Calculated properties

formula & symmetry & theory & bulk modulus [GPa] & observed \\
\hline
rutile TiO$_{2}$ & P4$_{2}$/mnm, No. 136 & PBE0 & 242 & bulk modulus = 215.5 GPa (rutile, adiabatic, ultrasonic) \\
MgCr2O4 & Cmcm & optB86b-vdW & 194 & bulk modulus = 185.4 GPa (with its pressure derivative fixed at 4, by x-ray diffraction under pressure) \\
V$_{2}$AlC MAX phase & - & SCAN & 189 & bulk modulus = 201 GPa (MAX phase) \\
chalcopyrite CuGaTe2 & I-42d & vdW-DF3-opt2 & 51 & bulk modulus = 44 GPa (chalcopyrite) \\
orthorhombic LaGaO3 & Pnma & r2SCAN+rVV10, under hydrostatic pressure & 184 & bulk modulus = 172 GPa (isothermal equation of state from diffraction to 2.2 GPa) \\
rock-salt EuS & Fm-3m & revPBE & 47 & bulk modulus = 61 GPa (cubic) \\
wurtzite CdSe & - & r2SCAN+D4 & 53 & bulk modulus = 53 GPa \\
hübnerite (manganese tungsten oxide) & - & DFT-LDA & 149 & bulk modulus = 131 GPa (single crystal, high-pressure single-crystal diffraction of Macavei and Schulz) \\